DFT results

DFT (PBEsol) run on TaWMoAs3 (#156) finished: out-of-plane (c-axis) ρλ product = 11.07 10⁻¹⁶ Ω m²
DFT (PBEsol) run on NbO2, isolated sheet, +1.6% uniaxial strain along the shortest lattice vector, other dimensions fixed (remark: doubtful: the cells may differ in a second way, such as a distortion that only some of them made, so their differences needn't come from the stated change) finished: average distance from each atom to its closest neighbor = 2.062 angstrom, minimum distance from O to its nearest neighbors = 2.062 angstrom, longest O–X distance (X = first-shell neighbor) = 2.094 angstrom
MACE-MPA-0 (machine-learned potential) run on L10 NiFe, initial space group P4/mmm finished: relative energy E_rel (reference: P4mm structure) = -17.34 meV/atom
DFT (PBEsol) run on NiAs-type MoN (#194), +2.25% uniaxial deformation along [0001] (remark: doubtful) finished: E_strain = 10.10 meV/atom
DFT (PBE) run on HfZr3O8 (#115), (001) biaxial strain, ε = +0.8% finished: lattice parameter a = 3.638 angstrom, lattice constant c = 10.48 angstrom, mass density = 6.944 g cm⁻³, average distance from each atom to its closest neighbor = 2.082 angstrom, minimum distance from Zr to its nearest neighbors = 2.081 angstrom, longest Zr–X distance (X = first-shell neighbor) = 2.083 angstrom
MACE-MPA-0 (machine-learned potential) run on L12 TiPt3 (#221), at the lattice parameters of VPt3 finished: polycrystalline longitudinal elastic wave velocity v_l = 4.983 km/s, aggregate shear-wave velocity V_S = 2.631 km/s, Debye temperature Θ_D from the average sound velocity = 354.2 K
DFT (PBEsol) run on CoNiC4 (#166) finished: E_form = 1.68 eV/atom
DFT (PBE) run on AgCu2Sb (P3m1) finished: N(E) within ~0.4 eV of E_F = 0.372 states/eV per atom
DFT (PBE) run on Cd2AsBr (P3m1), -0.5% biaxial strain in the (0001) plane finished: E_strain = 0.419 meV/atom, average in-plane stress (σ_xx + σ_yy)/2 (tensile > 0) = -0.390 GPa
vdW-DF-cx run on SnO (#31) (remark: doubtful: it relaxed to a cell whose proportions differ from the given one's by over 8%) finished: atomic volume = 17.7 A^3/atom; vs experiment: SnO (P4/nmm): volume 17.46 Å³/atom (diffraction)
DFT (PBEsol) run on WMo3Ru12 (#25), -3% strain along [001], no Poisson relaxation finished: N(E) within ~0.4 eV of E_F = 0.917 states/eV per atom, uniaxial stress (tension positive) = -18.85 GPa
DFT (r2SCAN) run on NaSn3 (#221), +2.4% strain along [001], no Poisson relaxation (remark: doubtful) finished: average electron speed at the Fermi level = 7.210 10⁵ m/s
DFT (PBEsol) run on 8H-ZnS (#186) finished: m_h* (harmonic average over directions) = 0.387 m_0; vs experiment: ZnS (phase not stated): hole mass 0.58 m_e (300 K, zincblende and wurtzite not distinguished)
DFT (PBE) run on CdZnSSe (#156), (0001) biaxial strain, ε = +2% finished: E_strain = 5.202 meV/atom, average in-plane stress (σ_xx + σ_yy)/2 (tensile > 0) = 1.751 GPa
hybrid DFT (HSE06) run on Pb6SnS7 (#148), -1% uniaxial deformation along [11-20] finished: calculated E_gap = 0.44 eV
PBE+D3(BJ) run on HfPtSe4 (#10) (remark: doubtful: the gap is so narrow that the bands may be crossed or inverted) finished: calculated E_gap = 0.04 eV
DFT (r2SCAN) run on RuCo2PtSi4 (R-3m) (remark: doubtful: it includes the strain energy of another functional's geometry) finished: E_form = -0.25 eV/atom
DFT (r2SCAN) run on alpha-Ti (#194) finished: N(E) within ~0.2 eV of E_F = 0.899 states/eV per atom, average electron speed at the Fermi level = 3.170 10⁵ m/s
DFT (PBE) run on In2AlGaN2As2 (#42) finished: N(E) within ~0.2 eV of E_F = 0.239 states/eV per atom
DFT (PBEsol) run on Zr3Cu4Pb2 (P-62m) finished: N(E) within ~0.2 eV of E_F = 0.439 states/eV per atom
DFT (r2SCAN) run on In5P3As2 (#8), -0.5% uniaxial deformation along [001] finished: lattice parameter a = 14.03 angstrom, cell length b = 4.240 angstrom, lattice constant c = 10.32 angstrom, mass density = 5.072 g cm⁻³, average distance from each atom to its closest neighbor = 2.572 angstrom, minimum distance from As to its nearest neighbors = 2.625 angstrom
DFT (r2SCAN) run on Ag3Sn4 (#139) finished: N(E) within ~0.2 eV of E_F = 0.384 states/eV per atom
WC run on Ni2InSb (#31), +1.5% uniaxial deformation along [010] finished: N(E) within ~0.2 eV of E_F = 0.410 states/eV per atom
DFT (LDA) run on Na2Zn2O3 (#96) finished: m_h* (harmonic average over directions) = 0.827 m_0